Compound  Symmetry  System  Theory  Result  lab value
ordered GaSe0.25S0.75  P3m1  +1.2% biaxial strain parallel to (0001)  PBE+D3(BJ)  lattice constant a 3.693 Å; lattice constant c 15.47 Å; density 4.124 g/cm³; mean distance to the nearest neighbour 2.399 Å; shortest distance from S to its first shell of neighbours 2.378 Å; longest distance from S to its first shell of neighbours 2.381 Å  -
Y2Ti2O3S3  P-4m2  under 5 GPa pressure  DFT-PBEsol  lattice constant a 3.626 Å; lattice constant c 12.02 Å; density 4.389 g/cm³; mean distance to the nearest neighbour 2.182 Å; shortest distance from Ti to its first shell of neighbours 1.877 Å; longest distance from Ti to its first shell of neighbours 2.323 Å  -
TiS2  -  2D slab  DFT-PBE  lattice constant a 3.412 Å; mean distance to the nearest neighbour 2.429 Å; height between the outermost atoms 2.842 Å  -
CrB-type YSi  -  +1.2% biaxial strain parallel to (100)  DFT-PBE  lattice constant a 4.247 Å; lattice constant b 10.69 Å; lattice constant c 3.883 Å; density 4.409 g/cm³; mean distance to the nearest neighbour 2.744 Å; shortest distance from Si to its first shell of neighbours 2.528 Å  YSi (orthorhombic Cmcm): a = 4.26, b = 10.53, c = 3.83 Å (300 K, powder XRD, on the paper's own axes); unstrained YSi (Cmcm): density = 4.53 g/cm³ (X-ray)
Ge2SbAlTe5  P3m1  under 3 GPa pressure  rVV10  lattice constant a 4.180 Å; lattice constant c 16.64 Å; density 6.149 g/cm³; mean distance to the nearest neighbour 2.903 Å; shortest distance from Al to its first shell of neighbours 2.800 Å; longest distance from Al to its first shell of neighbours 2.938 Å  -
Na4SnO4  P-1  -  DFT-PBEsol  lattice constant a 5.874 Å; lattice constant b 5.887 Å; lattice constant c 8.847 Å; density 3.386 g/cm³; mean distance to the nearest neighbour 2.129 Å  -
LaAuCdCu  F-43m  under 6 GPa pressure  DFT-PBEsol  lattice constant a 6.817 Å; density 10.73 g/cm³; mean distance to the nearest neighbour 2.952 Å; shortest distance from Cd to its first shell of neighbours 2.952 Å; longest distance from Cd to its first shell of neighbours 2.952 Å; change in volume -5.964 %  -
ordered Hf1.5Ti0.5NbN3  P-3m1  -  DFT (r2SCAN)  lattice constant a 3.143 Å; lattice constant c 15.38 Å; density 10.77 g/cm³; mean distance to the nearest neighbour 2.208 Å; shortest distance from N to its first shell of neighbours 2.194 Å; longest distance from N to its first shell of neighbours 2.263 Å  -
CdFeNi4O8  F-43m  -  PBE+U  lattice constant a 8.511 Å  -
LaCo2B2  I4/mmm  -  DFT (r2SCAN)  lattice constant a 3.583 Å; lattice constant c 10.26 Å; density 7.023 g/cm³; mean distance to the nearest neighbour 2.194 Å; shortest distance from La to its first shell of neighbours 3.068 Å; longest distance from La to its first shell of neighbours 3.583 Å  a = 3.61, c = 10.2 Å (ThCr2Si2 type, polycrystal, powder X-ray diffraction)
In2PO5  P-1  -1% biaxial strain parallel to (001)  DFT-PBEsol  lattice constant a 5.203 Å; lattice constant b 6.310 Å; lattice constant c 6.851 Å; density 5.708 g/cm³; mean distance to the nearest neighbour 1.768 Å; shortest distance from O to its first shell of neighbours 1.533 Å  In2PO5 (P-1): a = 5.22, b = 6.322, c = 6.789 Å (crystal structure determination, on the paper's own axes)
ordered RbCl0.6Br0.4  Immm  +0.5% biaxial strain parallel to (001)  DFT-PBEsol  lattice constant a 4.717 Å; lattice constant b 6.703 Å; lattice constant c 23.47 Å; density 3.104 g/cm³; mean distance to the nearest neighbour 3.291 Å; shortest distance from Rb to its first shell of neighbours 3.263 Å  -
WSeTe  P6_3mc  -2.25% biaxial strain parallel to (0001)  PBE+D3(BJ)  lattice constant a 3.311 Å; lattice constant c 13.36 Å; density 10.22 g/cm³; mean distance to the nearest neighbour 2.590 Å; shortest distance from Te to its first shell of neighbours 2.709 Å; longest distance from Te to its first shell of neighbours 2.709 Å  -
SnWO5  I4mm  under 9 GPa pressure  DFT-PBE  lattice constant a 5.307 Å; lattice constant c 8.730 Å; density 5.167 g/cm³; mean distance to the nearest neighbour 1.842 Å; shortest distance from Sn to its first shell of neighbours 1.957 Å; longest distance from Sn to its first shell of neighbours 1.969 Å  -
Al  Fm-3m  -  DFT-PBEsol  lattice constant a 4.015 Å; density 2.770 g/cm³; mean distance to the nearest neighbour 2.839 Å; shortest distance from Al to its first shell of neighbours 2.839 Å; longest distance from Al to its first shell of neighbours 2.839 Å  a = 4.049 Å (fcc), density = 2.7 g/cm³ (fcc)
ordered Si0.5Ge0.5  R3m  -3% biaxial strain parallel to (11-20)  DFT-PBEsol  lattice constant a 3.851 Å; lattice constant c 37.24 Å; density 4.099 g/cm³; mean distance to the nearest neighbour 2.336 Å; shortest distance from Ge to its first shell of neighbours 2.344 Å; longest distance from Ge to its first shell of neighbours 2.407 Å  -
NaMn4AgO8  Pc  -  PBE+U  lattice constant a 6.109 Å; lattice constant b 5.086 Å; lattice constant c 11.69 Å; β of the conventional cell 94.50 °  -
AuCuSn2  Imm2  +1.5% biaxial strain parallel to (100)  DFT-PBE  lattice constant a 4.274 Å; lattice constant b 10.86 Å; lattice constant c 7.550 Å; density 9.443 g/cm³; mean distance to the nearest neighbour 2.714 Å; shortest distance from Au to its first shell of neighbours 2.713 Å  -
BAlSb2  P-4m2  +1.2% uniaxial strain along [110]  DFT-PBE  lattice constant a 4.045 Å; lattice constant c 5.912 Å; density 4.830 g/cm³; mean distance to the nearest neighbour 2.448 Å; shortest distance from B to its first shell of neighbours 2.385 Å; longest distance from B to its first shell of neighbours 2.385 Å  -
LiPdGaF6  P-31c  +2% biaxial strain parallel to (0001)  DFT (r2SCAN)  lattice constant a 5.167 Å; lattice constant c 8.937 Å; density 4.774 g/cm³; mean distance to the nearest neighbour 1.950 Å; shortest distance from Li to its first shell of neighbours 2.017 Å; longest distance from Li to its first shell of neighbours 2.017 Å  unstrained LiPdGaF6 (P-31c): a = 5.057, c = 9.237 Å (single crystal, single-crystal four-circle diffractometry)
T′-phase La2CuO4  -  -  DFT-PBEsol  lattice constant a 3.961 Å; lattice constant c 12.49 Å; density 6.866 g/cm³; mean distance to the nearest neighbour 2.194 Å  a = 3.81, c = 13.18 Å (tetragonal); La2CuO4 (Cmce): density = 7.03 g/cm³ (single crystal, annealed in N2)
ordered CdS0.75Te0.25  P3m1  -1.2% biaxial strain parallel to (0001)  DFT-PBEsol  lattice constant a 4.184 Å; lattice constant c 14.04 Å; density 5.255 g/cm³; mean distance to the nearest neighbour 2.550 Å; shortest distance from Cd to its first shell of neighbours 2.502 Å; longest distance from Cd to its first shell of neighbours 2.801 Å  -
Fe7Pt8Ni  Cmmm  -3% biaxial strain parallel to (001)  DFT-PBEsol  lattice constant a 10.42 Å; lattice constant b 14.35 Å; lattice constant c 2.749 Å; density 16.23 g/cm³; mean distance to the nearest neighbour 2.601 Å; shortest distance from Pt to its first shell of neighbours 2.595 Å  -
CdAsTe3  C2/m  -2% biaxial strain parallel to (001)  PBE+D3(BJ)  lattice constant a 6.871 Å; lattice constant b 11.95 Å; lattice constant c 7.609 Å; density 6.349 g/cm³; mean distance to the nearest neighbour 2.645 Å; shortest distance from As to its first shell of neighbours 2.545 Å  -
h-WO3  P6/mmm  under 20 GPa pressure  DFT-PBE  lattice constant a 7.194 Å; lattice constant c 3.737 Å; density 6.895 g/cm³; mean distance to the nearest neighbour 1.871 Å; shortest distance from W to its first shell of neighbours 1.869 Å; longest distance from W to its first shell of neighbours 1.873 Å  WO3 (P21/c) at ambient pressure: density = 7.16 g/cm³ (crystalline, approximate); WO3 (P6/mmm) at ambient pressure: a = 7.298, c = 3.899 Å (powder, diffraction)
SrHfCu2Sb4  P4mm  under 2 GPa pressure  DFT-PBE  lattice constant a 4.268 Å; lattice constant c 10.01 Å; density 8.011 g/cm³; mean distance to the nearest neighbour 2.866 Å; shortest distance from Cu to its first shell of neighbours 2.625 Å; longest distance from Cu to its first shell of neighbours 2.663 Å  -
Hf2SnO6  P-3m1  under 10 GPa pressure  DFT-PBEsol  lattice constant a 3.490 Å; lattice constant c 8.798 Å; density 10.23 g/cm³; mean distance to the nearest neighbour 2.148 Å; shortest distance from Sn to its first shell of neighbours 2.153 Å; longest distance from Sn to its first shell of neighbours 2.215 Å  -
PtNi3GeSi3  Pm  -  DFT-PBEsol  lattice constant a 5.268 Å; lattice constant b 3.423 Å; lattice constant c 5.745 Å; density 8.464 g/cm³; mean distance to the nearest neighbour 2.321 Å; β of the conventional cell 90.16 °  -
antifluorite K2Se  Fm-3m  -  DFT (LDA)  lattice constant a 7.453 Å; density 2.522 g/cm³; mean distance to the nearest neighbour 3.227 Å  a = 7.676 Å (antifluorite), density = 2.29 g/cm³
BiSbSeTe2  C2/m  -3% biaxial strain parallel to (100)  PBE+D3(BJ)  lattice constant a 20.41 Å; lattice constant b 4.114 Å; lattice constant c 7.135 Å; density 7.421 g/cm³; mean distance to the nearest neighbour 2.969 Å; shortest distance from Te to its first shell of neighbours 2.940 Å  -
C14 HfAl2  P63/mmc  -  DFT-PBEsol  lattice constant a 5.209 Å; lattice constant c 8.641 Å; density 7.604 g/cm³; mean distance to the nearest neighbour 2.732 Å; shortest distance from Al to its first shell of neighbours 2.541 Å; longest distance from Al to its first shell of neighbours 2.668 Å  a = 5.241, c = 8.674 Å (powder X-ray diffraction), density = 7.532 g/cm³ (X-ray)
Ni3Sn4  C2/m  +1.6% biaxial strain parallel to (010)  DFT-PBEsol  lattice constant a 12.29 Å; lattice constant b 3.968 Å; lattice constant c 5.262 Å; density 8.730 g/cm³; mean distance to the nearest neighbour 2.576 Å; shortest distance from Ni to its first shell of neighbours 2.539 Å  Ni3Sn4 (C2/m): a = 12.214, b = 4.06, c = 5.219 Å (diffraction, on the paper's own axes); unstrained Ni3Sn4 (C2/m): density = 8.64 g/cm³